Simulation summary

| compound | space group | case | functional | remark | result | experimental value |
|---|---|---|---|---|---|---|
| half-Heusler ZrCoBi | - | -1.5% uniaxial strain along [110] | PBEsol | - | low-frequency dielectric constant 29.0 | - |
| ordered Hf0.75Zr0.25Se2 | Amm2, orthorhombic | -1.5% biaxial strain in the (001) plane, other dimensions held | PBEsol | - | strain energy 7.849 meV atom⁻¹; mean in-plane stress σ∥ (positive = tensile) -3.727 GPa | - |
| zinc-blende BP | F-43m | -4.5% uniaxial strain along [111], other dimensions held | HSE06@PBE | - | computed band gap 1.44 eV | unstrained BP (F-43m): band gap = 2.1 eV |
| SnBiSbSe4 | I-4m2 | - | PBE | - | average volume per atom 29.1 Å³/atom | - |
| Be12Co | I4/mmm, tetragonal | -1.5% biaxial strain in the (001) plane | r2SCAN | - | electronic DOS in a window of about ±0.4 eV centered on the Fermi energy 0.156 states/eV per atom | - |
| zinc-blende BN | - | at 6 GPa | SevenNet-l3i5 (machine-learned potential) | - | average volume per atom 5.8 Å³/atom | BN (F-43m) at ambient pressure: volume = 5.91 Å³/atom (diffraction) |
| Hf4Zr2C3N3 | Cm | +2.4% biaxial strain in the (010) plane, other dimensions held | RPBE | - | electronic DOS in a window of about ±0.4 eV centered on the Fermi energy 0.237 states/eV per atom | - |
| Pt2CuAl | P4/mmm, tetragonal | -1.5% uniaxial strain along [110] | EAM (force field) | doubtful: it relaxed to a cell whose proportions differ from the given one's by over 8% | strain energy 1.816 meV atom⁻¹; uniaxial stress (+ tensile, − compressive) -2.785 GPa | - |
| ordered Sn0.5Ge0.5O | Pmn21, orthorhombic | - | MACE-MPA-0 (machine-learned potential) | doubtful: it includes the strain energy of another functional's geometry | ΔEf -1.28 eV atom⁻¹ | - |
| Ta3Nb3Pb2 | R32 | - | LDA | doubtful: it includes the strain energy of another functional's geometry | ΔEf 0.12 eV atom⁻¹ | - |
| Ca2Mn2N | P4/mmm, tetragonal | - | PBE | - | ΔEf -0.13 eV atom⁻¹ | - |
| GaAlB2N4 | Cm, monoclinic | +2.4% biaxial strain in the (001) plane | PBE+D3 | - | conduction-band effective mass 0.57 m0 | - |